We ran HSE06 on tetragonal Ba5OSb2Se in P4/mmm, #123 (remark: without LO-TO splitting) and found that its top zone-centre optical mode is 225 cm⁻¹. When Ti4ZrN4 in I4/m (-4.5% biaxial strain in the (001) plane) is calculated with MACE-MPA-0 (machine-learned potential) (remark: without LO-TO splitting), the top zone-centre optical mode is 686 cm⁻¹. We ran GFN1-xTB (tight binding) on trigonal Al2As5Ga4Sb in P3m1, #156 (remark: without LO-TO splitting) and found that its top zone-centre optical mode is 377 cm⁻¹. We ran LDA on monoclinic tritin tetroxide in P21/c, #14 (+2% strain applied along the [001] axis) (remark: without LO-TO splitting) and found that its top zone-centre optical mode is 692 cm⁻¹. In the lab, Sn3O4 (monoclinic, P21/c) shows a highest zone-centre phonon of 700 cm⁻¹ (film, 295 K, Raman). We ran r²SCAN on monoclinic CdSe2Te2Zn3 in Pm, #6 ((010) in-plane biaxial strain of -1.2%) (remark: without LO-TO splitting) and found that its top zone-centre optical mode is 215 cm⁻¹. We ran r²SCAN on tetragonal NiSn4 in I4/mmm, #139 (remark: without LO-TO splitting) and found that its top zone-centre optical mode is 171 cm⁻¹. We ran PET-MAD-S 1.6+D3(BJ) (machine-learned potential) on paraelectric barium monoaluminate (-1.5% strain applied along the [1-100] axis) (remark: without LO-TO splitting) and found that its top zone-centre optical mode is 966 cm⁻¹. We ran HSE06 on NaSbSe2 in R-3m (remark: without LO-TO splitting) and found that its top zone-centre optical mode is 196 cm⁻¹. When tetragonal HfSiZn2 in P4/mmm, #123 is calculated with PBEsol (remark: without LO-TO splitting), the top zone-centre optical mode is 309 cm⁻¹. When hexagonal CHf3N4Ti2 in P-6m2, #187 is calculated with r²SCAN (remark: without LO-TO splitting), the top zone-centre optical mode is 626 cm⁻¹. When CdZn8 in I4/mmm is calculated with PBEsol (remark: without LO-TO splitting), the top zone-centre optical mode is 167 cm⁻¹. We ran r²SCAN on InGaPSb in P21/m (remark: without LO-TO splitting) and found that its top zone-centre optical mode is 326 cm⁻¹. We ran PET-MAD-S 1.6 (machine-learned potential) on trigonal C2Nb3P2Zr in P3m1, #156 (remark: without LO-TO splitting) and found that its top zone-centre optical mode is 545 cm⁻¹. We ran PBEsol on tetragonal BaLaO4Ru in I4mm, #107 (remark: without LO-TO splitting) and found that its top zone-centre optical mode is 636 cm⁻¹. We ran PET-OMat-S (machine-learned potential) on CoPt in R-3m (remark: without LO-TO splitting) and found that its top zone-centre optical mode is 271 cm⁻¹. When In3Ga2P4Sb in R3m (-0.8% biaxial strain in the (0001) plane) is calculated with PET-OMAD-S (machine-learned potential) (remark: without LO-TO splitting), the top zone-centre optical mode is 350 cm⁻¹. When tetragonal Al3Co4Sn in P4/mmm, #123 (keeping the Co4Al3Ge lattice) is calculated with PBEsol (remark: without LO-TO splitting), the top zone-centre optical mode is 445 cm⁻¹. When orthorhombic TaTiW2 in Pmmm, #47 is calculated with PBEsol (remark: without LO-TO splitting), the top zone-centre optical mode is 285 cm⁻¹. When rhombohedral B2NSb in R3m, #160 is calculated with PBEsol (remark: without LO-TO splitting), the top zone-centre optical mode is 1085 cm⁻¹. When Ti3Cu4Sn2 in P-62m is calculated with PBEsol (remark: without LO-TO splitting), the top zone-centre optical mode is 271 cm⁻¹. We ran LDA on NiGe2 in Fm-3m (remark: without LO-TO splitting) and found that its top zone-centre optical mode is 209 cm⁻¹. When α-lead(IV) oxide (+3.6% [001]/[100] shear strain) is calculated with GAM (remark: without LO-TO splitting), the top zone-centre optical mode is 550 cm⁻¹. In the lab, unstrained PbO2 (P42/mnm) shows a highest zone-centre phonon of 653 cm⁻¹ (Raman). When tetragonal MgZn8 in I4/mmm, #139 is calculated with PBEsol (remark: without LO-TO splitting), the top zone-centre optical mode is 255 cm⁻¹. We ran MACE-MPA-0 (machine-learned potential) on hexagonal Al3Ir2NiTi3 in P-62m, #189 ((0001) in-plane biaxial strain of +3%) (remark: without LO-TO splitting) and found that its top zone-centre optical mode is 275 cm⁻¹. When Ti6WMoC4 in R3m is calculated with PBEsol (remark: without LO-TO splitting), the top zone-centre optical mode is 761 cm⁻¹. When rhombohedral Pd5Sn in R32, #155 is calculated with r²SCAN (remark: without LO-TO splitting), the top zone-centre optical mode is 202 cm⁻¹. When orthorhombic BaCaO6Ti2 in Amm2, #38 is calculated with r²SCAN (remark: without LO-TO splitting), the top zone-centre optical mode is 799 cm⁻¹. We ran PBEsol on rhombohedral Ba3NiO4 in R-3c, #167 (+2.4% strain applied along the [11-20] axis) (remark: without LO-TO splitting) and found that its top zone-centre optical mode is 597 cm⁻¹. We ran PBEsol on rutile iridium dioxide (+1% strain applied along the [100] axis) (remark: without LO-TO splitting) and found that its top zone-centre optical mode is 749 cm⁻¹. Experimentally, unstrained IrO2 (rutile, P42/mnm) has a highest zone-centre phonon of 752 cm⁻¹ (Raman scattering). We ran r²SCAN on chalcopyrite copper indium sulfide (remark: without LO-TO splitting) and found that its top zone-centre optical mode is 320 cm⁻¹. In the lab, it shows a highest zone-centre phonon of 328 cm⁻¹ (infrared spectroscopy). We ran PBEsol on tetragonal Ir2MgSc3 in P4/mmm, #123 (remark: without LO-TO splitting) and found that its top zone-centre optical mode is 320 cm⁻¹. We ran r²SCAN on GdTaO4 in P2/c (-2% biaxial strain in the (001) plane) (remark: without LO-TO splitting) and found that its top zone-centre optical mode is 825 cm⁻¹.